| Crystal | Symmetry | Case | Functional | Mean atomic volume [Å³ per atom] | experiment |
|---|---|---|---|---|---|
| Hg2Zn2TeSSe2 | R3m | 2 + 2 superlattice | Stillinger-Weber (force field) | 25.8 | - |
| trigonal HfWN2 | P-3m1 | - | DFT-PBE | 11.0 | - |
| cubic Na2Zn3Te4 | P-43m | - | DFT (LDA) | 28.3 | - |
| trigonal Zn2SeS | P3m1 | superlattice with a 4 + 4 repeat | PET-OMat-S (machine-learned potential) | 21.9 | - |
| cubic aluminum arsenide | - | - | MACE-MPA-0 (machine-learned potential) | 23.4 | volume 22.67 Å³/atom (diffraction) |
| HfTiO4 | Cmmm | 1 + 1 superlattice | DFT-PBEsol | 11.3 | - |
| AlB2-type titanium diboride | - | - | PET-OMat-S (machine-learned potential) | 8.6 | volume 8.59 Å³/atom (diffraction) |
| tetragonal HfScN2 | P4/mmm | superlattice with a 3 + 3 repeat | PET-OMat-S (machine-learned potential) | 11.6 | - |
| orthorhombic Ti4Al2BiSb | Pmmm | superlattice with a 1 + 1 repeat | DFT-PBE | 18.4 | - |
| monoclinic W3Re | P2/m | - | DFT-PBEsol | 15.4 | - |
| trigonal GaBNAs | P3m1 | - | SevenNet-l3i5 (machine-learned potential) | 13.1 | - |
| tetragonal BaSrTaSnO6 | P4mm | superlattice with a 1 + 1 repeat | DFT-PBEsol | 13.9 | - |